First-principles data

According to DFT (r2SCAN), ordered Sr0.5Ca0.5Ag2 (space group Imm2) has a mean Bader charge (Sr) of 1.36 e, a mean Bader charge (Ca) of 1.40 e and a mean Bader charge (Ag) of -0.69 e.
According to DFT (r2SCAN), Sc2AgAu (space group P4/mmm) has a states at the Fermi level per eV per atom of its element (Sc 3d) of 0.87, a states at the Fermi level per eV per atom of its element (Ag 4d) of 0.080 and a states at the Fermi level per eV per atom of its element (Au 5d) of 0.078.
According to DFT (r2SCAN), Sc6Ga2Al (space group Immm) has a colour CIELAB (L*) of 78, a colour CIELAB (a*) of 1, a colour CIELAB (b*) of 5 and a colour CIELAB (C*) of 5.
At the DFT (r2SCAN) level, YPd2Al (space group P6_3/mmc) shows a volume of 18.7 Å³ per atom.
According to DFT (r2SCAN), TlAg3F7 (space group Cm) has a nearest neighbours (Tl–F) of 2.20 Å and a nearest neighbours (Ag–F) of 2.24 Å.
According to r2SCAN+U+rVV10, Cs4Mn3SnCl12 (space group Im-3m) has a formation energy of -1.89 eV per atom.
According to r2SCAN+U, Ba2Cu3F10 (space group C2/m) has a volume of 13.4 Å³ per atom.
According to hybrid DFT (HSE06), Sr2ZnTeO6 (space group C2/m) has a theoretical band gap of 3.46 eV. In the lab, it shows a band gap of 4.14 eV (powder, 298 K, diffuse reflectance).
According to DFT (r2SCAN), AgAu2Bi2 (space group P4/mbm) has a colour CIELAB (L*) of 86, a colour CIELAB (a*) of -1, a colour CIELAB (b*) of 4 and a colour CIELAB (C*) of 4.
According to r2SCAN+U, BiCo2O6 (space group P-31m) has a log moment slope with log volume of 0.36 and a hydrostatic bulk modulus of 189 GPa.
At the DFT (r2SCAN) level, Y3Co4B4N3 (space group I4/mmm) shows a mean Bader basin volume (Y) of 12.7 Å³, a mean Bader basin volume (Co) of 11.6 Å³, a mean Bader basin volume (B) of 6.6 Å³ and a mean Bader basin volume (N) of 13.4 Å³.
According to DFT (r2SCAN), (H3O)K(HSO4)2 (space group P2_1/c) has an energy above hull of 0.0 meV/atom, a cohesive energy of 3.97 eV/atom and a density of 2.11 g/cm³.
At the DFT (r2SCAN) level, LaPd7O12 (space group Im-3) shows an electrons per atom (filled shells, O 2p) of 4.8 and a band centre from the Fermi level (filled shells, O 2p) of -4.24 eV.
According to r2SCAN+rVV10, SrAgPb2Cl8 (space group P2/m) has a mean Bader basin volume (Ag) of 17.6 Å³, a mean Bader basin volume (Sr) of 19.5 Å³, a mean Bader basin volume (Pb) of 23.4 Å³ and a mean Bader basin volume (Cl) of 33.2 Å³.
According to DFT (r2SCAN), CaMg5As4 (space group P-3m1) has a nearest neighbours (Mg–As) of 2.62 Å and a nearest neighbours (Ca–As) of 3.07 Å.
At the DFT (r2SCAN) level, Li2BiPaO6 (space group R-3) shows a nearest neighbours (Li–O) of 1.95 Å, a nearest neighbours (Bi–O) of 2.10 Å and a nearest neighbours (Pa–O) of 2.18 Å.